Simulation summary

Al4SiC4 (space group Pnma)
functional: r²SCAN+rVV10
formation energy from the elements: -0.21 eV atom⁻¹

TlDy3Te2 (space group C2/m, No. 12), temperature: 300
functional: DFT (r2SCAN)
4-phonon to total scattering rate ratio for heat-carrying modes (phonon BTE, r2SCAN, 300 K): 11.3 %
thermal-conductivity-weighted median phonon mean free path at 300 K from r2SCAN BTE calculations: 36.5 nm

Ti3MnFe2Co2 (space group R-3m, No. 166)
functional: DFT (r2SCAN)
bulk modulus K: 163 GPa

Ba2YGaTe5 (space group Cmc21, No. 36)
functional: perturbation theory (r²SCAN)
ε∞ (AMSET input): 7.6

CuV2O6 (space group P-1)
functional: Boltzmann equation in r²SCAN+U
r2SCAN+U coherence fraction κC/(κP + κC) at 300 K: 7.59 %
r2SCAN+U average phonon linewidth-to-frequency ratio at 300 K: 2.8 %

CsPt2S3 (space group R-3m)
functional: hybrid DFT (HSE06)
net spin moment: 0.00 μB per atom

ZnWN2 (0001) (space group P63/mmc, No. 194)
functional: DFT (r2SCAN)
VBM depth below vacuum: 4.38 eV

LuAlO3 perovskite
functional: Boltzmann equation in r²SCAN
proportion of κL due to wave-like phonon tunnelling at 300 K (Boltzmann equation, r2SCAN): 4.64 %
lattice thermal conductivity anisotropy ratio κ_max/κ_min at 300 K (BTE, r2SCAN): 1.12
smallest principal value of the lattice thermal conductivity tensor at 300 K calculated with the r²SCAN functional: 10.35 W/(m K)
r2SCAN Boltzmann-equation mean phonon linewidth relative to frequency at 300 K: 1.39 %
lattice thermal conductivity (κxx + κyy + κzz)/3 at 300 K (r2SCAN, BTE): 11.14 W/(m K)
experimental value: thermal conductivity = 11 W/(m K) (perovskite, single crystal, 298 K, undoped, approximate average of literature data)

BaMnTe2 (space group Pnma)
functional: DFT (LDA)
TD-DFT reflectivity R at λ = 58.4 nm: 4.7 %
TD-DFT reflectivity R at λ = 30.4 nm: 0.12 %
TDDFT absorption depth at 58.4 nm: 16.2 nm
TDDFT absorption depth at 30.4 nm: 69.3 nm

LaAgTiO4 (space group P4/nmm, No. 129)
functional: hybrid DFT (HSE06)
calculated direct band gap: 3.16 eV
mass density: 6.38 g cm⁻³
signed distance to the hull of all other phases (positive above): 78 meV atom⁻¹

Ca2LaRh (space group Pnma, No. 62), spin-orbit: if heavy
functional: isotropic Eliashberg theory in r²SCAN
isotropic Eliashberg Tc (r2SCAN, SOC-corrected where applicable): 0.0 K

fergusonite LuNbO4 (space group C2/c, No. 15)
functional: TASK
calculated difference between the minimum direct gap and the fundamental gap with the TASK functional: 0.12 eV

Hf2N2S (space group Immm, No. 71)
functional: hybrid DFT (HSE06)
calculated electronic band gap: 3.20 eV

BiInS3 (space group P21/m, No. 11), temperature: 600, bands: hse06, carriers: electrons, doping: 19
functional: strained cells' stresses (r²SCAN+rVV10)
AMSET input longitudinal modulus: 71 GPa

BiMg2O4 (space group Fd-3m, No. 227)
functional: DFT (r2SCAN)
mean atomic volume: 12.3 A^3/atom

NaCl-type KH
functional: DFT (r2SCAN)
lattice thermal conductivity along the most conductive direction at 300 K (BTE, r2SCAN): 7.88 W/(m K)

Zn2SiSe4 (space group I-42m, No. 121)
functional: r²SCAN+rVV10
shear modulus μ: 25 GPa
E: 64 GPa

Heusler Co2FeSn (space group Fm-3m, No. 225)
functional: DFT (r2SCAN)
net spin moment: 1.50 μB per atom
experimental value: Co2FeSn (Fm-3m): saturation moment per atom = 1.295 μB (film, 5 K, magnetometry)

Cu3Zr3Te8 (space group R-3m, No. 166)
functional: DFT (r2SCAN)
net spin moment: 0.00 μB per atom

scheelite HfGeO4
functional: an independent-particle absorption spectrum (r²SCAN, shifted to HSE06's gap)
calculated optical absorption edge minus bandgap: 0.23 eV
optical anisotropy Δn (589 nm): 0.051
refractive index n (λ = 589 nm): 2.03

ZrGe (space group Pnma)
functional: linear response in r²SCAN
λep: 0.14

Li2PdGe (space group F-43m, No. 216)
functional: r²SCAN+rVV10
formation energy from the elements: -0.54 eV atom⁻¹

SmZnPO (space group R-3m, No. 166)
functional: DFT (r2SCAN)
phononic thermal conductivity κph parallel to the crystallographic a axis at 300 K from the BTE at the r2SCAN level: 10.71 W/(m K)
κ_lat,b (300 K, BTE, r2SCAN): 10.71 W/(m K)
κL along c at 300 K (r2SCAN-BTE): 5.81 W/(m K)
thermal-conductivity-weighted median phonon mean free path at 300 K from r2SCAN BTE calculations: 75.8 nm
average lattice thermal conductivity κL at 300 K without isotope scattering (Boltzmann transport equation, r2SCAN): 9.39 W/(m K)
4-phonon to total scattering rate ratio for heat-carrying modes (phonon BTE, r2SCAN, 300 K): 6.7 %

Cu2Ga2Te3S (space group C2, No. 5)
functional: perturbation theory (r²SCAN)
ε∞ (AMSET input): 10.8